Computed values

According to r²SCAN, Rh3IrAl4 (P4/mmm, tetragonal) (under an applied pressure of 2.5 GPa) has a lattice constant a of 2.969 angstrom, a unit-cell edge length c of 11.90 angstrom, a D_calc of 9.642 g cm⁻³, an average nearest-neighbor distance ⟨dNN⟩ of 2.569 angstrom, a minimum first-shell distance around Rh of 2.565 angstrom and a distance from Rh to its farthest first-shell neighbor of 2.571 angstrom.

At the r²SCAN level, BaCa3Sn2Sb4 (C2, monoclinic) (under an applied pressure of 1 GPa) shows a lattice constant a of 8.628 angstrom, a lattice parameter b of 9.323 angstrom, a unit-cell edge length c of 8.613 angstrom, a D_calc of 5.317 g cm⁻³, an average nearest-neighbor distance ⟨dNN⟩ of 3.160 angstrom and a minimum first-shell distance around Ca of 3.271 angstrom.

At the r²SCAN level, ZrSi2 (Cmcm, orthorhombic) ((010) in-plane biaxial strain of +1%) shows a lattice constant a of 3.725 angstrom, a lattice parameter b of 14.76 angstrom, a unit-cell edge length c of 3.701 angstrom, a D_calc of 4.812 g cm⁻³, an average nearest-neighbor distance ⟨dNN⟩ of 2.590 angstrom and a minimum first-shell distance around Si of 2.404 angstrom. Experimentally, ZrSi2 (Cmcm) has a = 3.697, b = 14.74, c = 3.666 Å (powder, Debye-Scherrer X-ray diffraction, on the paper's own axes). Experimentally, unstrained ZrSi2 (orthorhombic, Cmcm) has a density of 4880 kg/m³.

According to r2SCAN+rVV10, Sn3Si3C4Ge2 (P3m1) (at 4 GPa) has a lattice constant a of 3.319 angstrom, a unit-cell edge length c of 20.18 angstrom, a D_calc of 5.466 g cm⁻³, an average nearest-neighbor distance ⟨dNN⟩ of 2.047 angstrom, a minimum first-shell distance around Sn of 2.069 angstrom and a distance from Sn to its farthest first-shell neighbor of 2.241 angstrom.

At the r²SCAN level, half-Heusler TiPtGe (F-43m) shows a lattice constant a of 5.950 angstrom, a D_calc of 9.951 g cm⁻³ and an average nearest-neighbor distance ⟨dNN⟩ of 2.576 angstrom. Measurements on it find a = 5.935 Å (powder, diffraction).

According to r²SCAN, Sc2Pt8P (P4/mmm) (at 1.5 GPa) has a lattice constant a of 3.951 angstrom, a unit-cell edge length c of 10.97 angstrom, a D_calc of 16.31 g cm⁻³, an average nearest-neighbor distance ⟨dNN⟩ of 2.635 angstrom, a minimum first-shell distance around Sc of 2.794 angstrom and a distance from Sc to its farthest first-shell neighbor of 2.838 angstrom.

At the HSE level, SrAgAuSiTe3Se (P1) shows a lattice constant a of 6.696 angstrom, a lattice parameter b of 7.023 angstrom, a unit-cell edge length c of 6.894 angstrom, a D_calc of 5.888 g cm⁻³ and an average nearest-neighbor distance ⟨dNN⟩ of 2.552 angstrom.

At the GGA-PBEsol level, Mn5SeTe4 (I-4m2) (spins ferromagnetic) shows a lattice constant a of 4.349 angstrom, a unit-cell edge length c of 30.69 angstrom, a D_calc of 4.943 g cm⁻³ and an average nearest-neighbor distance ⟨dNN⟩ of 2.643 angstrom.

At the r²SCAN level, MgLa3Ru (Pm-3m, cubic) shows a lattice constant a of 5.530 angstrom, a D_calc of 5.323 g cm⁻³, an average nearest-neighbor distance ⟨dNN⟩ of 2.994 angstrom, a minimum first-shell distance around Mg of 3.910 angstrom and a distance from Mg to its farthest first-shell neighbor of 3.910 angstrom.

At the r²SCAN level, ordered Hf0.5Zr0.5 (P-6m2, hexagonal) ((0001) in-plane biaxial strain of +2%) shows a lattice constant a of 3.283 angstrom, a unit-cell edge length c of 5.032 angstrom, a D_calc of 9.534 g cm⁻³, an average nearest-neighbor distance ⟨dNN⟩ of 3.150 angstrom, a minimum first-shell distance around Zr of 3.150 angstrom and a distance from Zr to its farthest first-shell neighbor of 3.283 angstrom.

According to HSE06+D3, C5H12O4 (I-4, tetragonal) has a lattice constant a of 6.014 angstrom, a unit-cell edge length c of 8.422 angstrom, a D_calc of 1.485 g cm⁻³, an average nearest-neighbor distance ⟨dNN⟩ of 1.071 angstrom, a minimum first-shell distance around O of 0.983 angstrom and a distance from O to its farthest first-shell neighbor of 0.983 angstrom. In experiments on it, a = 6.087, c = 8.496 Å (15 K, diffraction).

According to r²SCAN, CuInSi2O6 (R3) has a lattice constant a of 4.802 angstrom, a unit-cell edge length c of 14.68 angstrom, a D_calc of 5.616 g cm⁻³ and an average nearest-neighbor distance ⟨dNN⟩ of 1.829 angstrom.